Simulation summary

## Br4 F2 Rb2 Ru1 (space group I4/mmm)
r2SCAN+rVV10 results
formation enthalpy: -1.63 eV per atom

## Cd1 Te4 Tl2 (space group I$\bar{4}$)
r2SCAN+rVV10 results
formation enthalpy: -0.23 eV per atom

## Bi1 Se2 Tl1 (space group R$\bar{3}$m)
r2SCAN+rVV10 results
formation enthalpy: -0.42 eV per atom

## Er2Be6O9 (space group C2)
PBE results
formation enthalpy: -2.81 eV per atom

## Ho4 K2 O7 (space group R32)
r2SCAN results
formation enthalpy: -3.04 eV per atom

## Ga2 Pt3 Y1 (space group P6/mmm)
r2SCAN results
formation enthalpy: -0.97 eV per atom

## Ba2 Cu2 Fe2 O9 Sr2 (space group P4/mmm)
r2SCAN results
formation enthalpy: -2.12 eV per atom

## CaBe2N2 (space group I4/mmm)
r2SCAN results
formation enthalpy: -1.25 eV per atom

## Li1 O3 Os1 (space group P6$_{3}$22)
r2SCAN results
formation enthalpy: -1.50 eV per atom

## Cu1 F6 Pd2 (space group P2$_{1}$/c)
r2SCAN results
formation enthalpy: -1.53 eV per atom

## F4 Fe1 K1 (space group Pnma)
r2SCAN+U+rVV10 results
formation enthalpy: -2.84 eV per atom

## Cu3 Nb2 Ti2 (space group P6/mmm)
PBEsol results
formation enthalpy: -0.03 eV per atom

## CsCaI3 (space group P63/mmc)
r2SCAN+rVV10 results
formation enthalpy: -1.83 eV per atom

## Fe1 Li4 Sb2 (space group P$\bar{4}$m2)
r2SCAN results
formation enthalpy: -0.41 eV per atom

## HfPS2 (space group P-3m1)
r2SCAN+rVV10 results
formation enthalpy: -1.29 eV per atom

## At6 K2 Ti1 (space group P4/mnc)
r2SCAN+rVV10 results
formation enthalpy: -0.98 eV per atom

## Cd1 Cu3 O12 Ti4 (space group Im$\bar{3}$)
PBE results
formation enthalpy: -2.04 eV per atom

## Be1 Ni6 Si2 (space group P$\bar{6}$2m), nonmagnetic calculation
r2SCAN results
formation enthalpy: -0.42 eV per atom

## PbBiO(AsO4) (space group C2/m)
r2SCAN results
formation enthalpy: -1.42 eV per atom

## H4 O9 S2 Sr1 (space group P$\bar{1}$)
r2SCAN+rVV10 results
formation enthalpy: -1.67 eV per atom

## Ti2O(PO4)2 (space group I4/mmm)
r2SCAN results
formation enthalpy: -2.81 eV per atom

## Li2Ni3RuO8 (space group P-1)
r2SCAN+U results
formation enthalpy: -1.27 eV per atom

## K1 Nb1 O5 Si1 (space group P$\bar{3}$m1)
r2SCAN results
formation enthalpy: -2.84 eV per atom

## Be1 K4 P2 (space group R$\bar{3}$m)
LAK results
formation enthalpy: -0.53 eV per atom

## Sr2TcO4 (space group I4/mmm)
r2SCAN results
formation enthalpy: -2.62 eV per atom

## Na$_{2}$ZnAlF$_{7}$ weberite
r2SCAN results
formation enthalpy: -3.23 eV per atom

## La2 Na1 O6 Rh1 (space group P2$_{1}$/c)
r2SCAN results
formation enthalpy: -2.46 eV per atom

## PrLuO3 (space group Cmcm)
r2SCAN results
formation enthalpy: -3.67 eV per atom

## Mn2(BO3)(CO3) (space group P1)
r2SCAN results
formation enthalpy: -2.01 eV per atom

## In2 O12 Sc4 Te1 (space group P1)
r2SCAN results
formation enthalpy: -2.78 eV per atom

## Mn1 O1 (space group Pa$\bar{3}$)
r2SCAN results
formation enthalpy: -1.83 eV per atom
experiment: Mn1 O1 (Fm-3m): formation enthalpy -385 kJ/mol (298 K)

## Gd3Mg5Ag (space group P-62m)
PBE results
formation enthalpy: -0.11 eV per atom